Computed values

Mn3FePd3Ni in Imm2 by PET-OMat-S (machine-learned potential) (remark: not the ground state) -> cell volume per atom 14.1 Å³/atom
Cd₄SeTe₃ in #160, +1% isotropic strain within the (101̄0) plane by GGA-PBEsol (remark: doubtful: the gap is so narrow that the bands may be inverted) -> electron effective mass m* 0.04 m0
WVO4 in Immm by GGA-PBEsol -> heat of formation -2.26 eV/atom
NaLiTa₂Se₆ in #146 by MACE-MPA-0 (machine-learned potential) (remark: without LO-TO splitting) -> highest Γ-point phonon frequency 259 1/cm
La₃Ni₂B₂N₃ in #139, +2.4% equibiaxial strain in (001), other strain components zero by GGA-PBEsol -> near-Fermi-level density of states (DOS, window half-width ≈ 0.2 eV) 0.362 states/eV per atom, energy relative to the unstrained structure 15.81 meV/atom, mean in-plane normal stress in the tension-positive convention 7.326 GPa
Cd₅HgTe₆ in #156 by LDA -> cell volume per atom 32.7 Å³/atom
Pb₂RuTaO₆ in #25 by rev-vdW-DF2 -> magnetic moment 0.09 μB/atom
LaSe (lanthanum monoselenide) in #225, same cell size and shape as LaTe by WC -> near-Fermi-level density of states (DOS, window half-width ≈ 0.2 eV) 0.781 states/eV per atom, mean Fermi speed 5.454 10⁵ m/s
HfNb₃O₈ in #71 by MACE-MPA-0 (machine-learned potential) -> K_0 224 GPa
HfPbO₄ in #115 by GGA-PBE -> cell volume per atom 12.5 Å³/atom
SrCu₂O₂ in #141, +2% isotropic strain within the (001) plane by LDA -> energy relative to the unstrained structure 3.756 meV/atom, mean in-plane normal stress in the tension-positive convention 2.116 GPa
TiTaRuPt in #47 by RPBE -> heat of formation -0.57 eV/atom
NaGe₂ in #164 by WC -> C13 15.42 GPa, C33 34.43 GPa, C44 9.24 GPa, Poisson's ratio (Voigt–Reuss–Hill average) 0.285, polycrystalline longitudinal sound velocity 3.699 km s⁻¹, transverse acoustic velocity v_T in polycrystalline form 2.027 km s⁻¹
YTaO4 in P-4m2 by HSEsol -> calculated band-gap energy 3.88 eV [experiment: YTaO4 (P2/c): optical gap 5.1 eV (at an unstated temperature, from absorption and luminescence, on a powder)]
CdInAlO₄ in #160 by r²SCAN -> cell volume per atom 12.2 Å³/atom
BaPbSn₂O₆ in #123, -0.5% [001] uniaxial strain by WC -> electron effective mass m* 0.20 m0
Hf₃S₄Se₂ in #164, +2% equibiaxial strain in (0001), other strain components zero by PBE+D3(BJ) -> energy relative to the unstrained structure 8.507 meV/atom, mean in-plane normal stress in the tension-positive convention 3.025 GPa
PbSnO₂ in #99, +2.4% isotropic strain within the (001) plane by rev-vdW-DF2 -> energy relative to the unstrained structure 8.442 meV/atom, mean in-plane normal stress in the tension-positive convention 2.986 GPa
OsIrSe₄ in #10 by GGA-PBE -> near-Fermi-level density of states (DOS, window half-width ≈ 0.2 eV) 0.979 states/eV per atom
SbVSe₂Te₂ in #10 by PBE+D3(BJ) -> a-axis length 5.943 Å, unit-cell parameter b 3.660 Å, c-axis length 7.007 Å, density ρ 6.384 g/cm3, average nearest-neighbor distance ⟨d_NN⟩ 2.613 Å, β angle of the conventional unit cell 91.26 deg
RuNi₂Ga in #225, under an applied pressure of 8 GPa by GGA-PBE -> near-Fermi-level density of states (DOS, window half-width ≈ 0.2 eV) 1.390 states/eV per atom, mean Fermi speed 1.584 10⁵ m/s, electron spin polarization in an energy window around E_F -45.26 %, largest local spin magnetic moment μ_spin 0.579 Bohr magnetons
W₂Mo₂S₇Se in #156 by GFN1-xTB (tight binding) (remark: doubtful: it relaxed to a cell whose proportions differ from the given one's by over 8%) -> cell volume per atom 17.5 Å³/atom
W₂S₃Se in #187, P6̄m2-ordered, unlike-pair fraction 20% by PBE+D3(BJ) -> cell volume per atom 18.0 Å³/atom
γ-cuprous bromide in #216 by r2SCAN+D3(BJ) -> electron effective mass m* 0.19 m0 [experiment: electron mass 0.21 m_e (quoted handbook value)]
Ge₃Si in #115, +1.5% [100] uniaxial strain, lateral dimensions fixed by PET-OMat-S (machine-learned potential) -> energy relative to the unstrained structure 2.048 meV/atom, uniaxial stress (tension positive) 1.893 GPa
In2Ga3P5 in C2 by vdW-DF -> heat of formation -0.35 eV/atom
cubic aluminium phosphide by GGA-PBE -> cell volume per atom 20.9 Å³/atom
Ag₃Cu₂NiSn₂ in #6, +1.5% isotropic strain within the (001) plane by GGA-PBEsol -> a-axis length 5.016 Å, unit-cell parameter b 4.540 Å, c-axis length 5.632 Å, density ρ 9.668 g/cm3, average nearest-neighbor distance ⟨d_NN⟩ 2.703 Å, shortest Ni–X distance (X in the first shell) 2.618 Å
ZrVC₂ in #12, +0.8% [100] uniaxial strain by PET-OMat-S (machine-learned potential) -> cell volume per atom 11.0 Å³/atom
Sr₂SnTiO₆ in #99 by GGA-PBE -> density ρ 5.505 g/cm3, average nearest-neighbor distance ⟨d_NN⟩ 2.107 Å, a-axis length 5.672 Å, c-axis length 4.105 Å, average distance from the Sr site to its 12 nearest neighbors 2.862 Å
NiAs-type SnCu, -0.5% [0001] uniaxial strain by r²SCAN -> cell volume per atom 18.5 Å³/atom [experiment: unstrained SnCu (P63/mmc): volume 19.33 Å³/atom (diffraction)]
SiGe in P63mc, -4.5% biaxial strain in the (0001) plane, other dimensions held by GGA-PBEsol (remark: doubtful: differences from other cells or methods may come from unequal k-meshes, smearings or other settings; without LO-TO splitting) -> highest Γ-point phonon frequency 534 1/cm [experiment: Si0.5Ge0.5 (diamond-type random alloy, Fd-3m): highest zone-centre phonon 490 cm⁻¹ (film, 300 K, Raman scattering)]